Formula; Symmetry; System; lab value; Method; Remark; Computed smallest direct gap [eV]
NaInGeO4; I-4; -; -; GW (G0W0 from HSE06); -; 5.492
BaSiF6; R-3m; +2% uniaxial strain along [0001]; -; DFT (PBEsol); -; 7.564
Na3AuO; Pm-3m; +2% biaxial strain in the (001) plane; -; WC; -; 0.965
alpha-MgCl2; R-3m; -; band gap 7.5 eV (estimated from Cl K X-ray emission and absorption spectra); PBEsol+D3(BJ); -; 5.476
ZnCd4SSe4; Imm2; +4.5% shear strain between [100] and [010]; -; GW (G0W0 from r2SCAN); -; 1.586
Na2CaMgAs2; P-4m2; -; -; HISS; -; 2.015
Li2LaLuTe4; P2/m; -; -; AM05; -; 0.857
GaAlN2; R-3m; +0.75% uniaxial strain along [0001]; -; hybrid DFT (HSE06); -; 3.902
monoclinic GaTe; C2/m; +4.5% uniaxial strain along [010], other dimensions held; unstrained GaTe (layered, C2/m): band gap 1.8 eV (0 K); HSE06+D3(BJ); -; 1.349
AcAg2BS4; I222; -1.2% uniaxial strain along [100]; -; hybrid DFT (HSE06); -; 1.540
MgPbF6; R-3; -; -; DD-RSH-CAM; -; 9.378
Ag3VTe4; P-43m; +2% biaxial strain in the (110) plane, other dimensions held; -; MN15-L; -; 0.794
Sb4O2S2TeSe; Cm; +1% uniaxial strain along [010]; -; DD-RSH-CAM; -; 1.356
LiZrAsO5; C2/c; -; -; hybrid DFT (HSE06); -; 5.712
CdSn3O4; Amm2; -1% biaxial strain in the (001) plane; -; HSE06+D3(BJ); doubtful; 1.859
MgZnGeO4; Imma; -; -; hybrid DFT (HSE06); -; 4.207
Cd2Zn3Se2Te3; R3m; -; -; DFT (LDA); doubtful: the gap is so narrow that the bands may be crossed or inverted; 0.130
Al4P2BiSb; P-4m2; -; -; HISS; -; 1.250
PbAl2ZrO6; P-3m1; -; -; B1WC; -; 2.436
B2PSb; I-42d; -; -; GLLB-SC; -; 1.436
Li2InGaSe4; I-4; +3% uniaxial strain along [001], other dimensions held; -; hybrid DFT (HSE06); -; 2.775
CaZn2PBr3; Pm; -; -; DFT (r2SCAN); -; 2.331
Sc2STeSe; P2/m; -; -; DFT (r2SCAN); -; 0.518
SnTiO3; P21/m; -1.2% biaxial strain in the (010) plane; -; hybrid DFT (HSE06); -; 3.152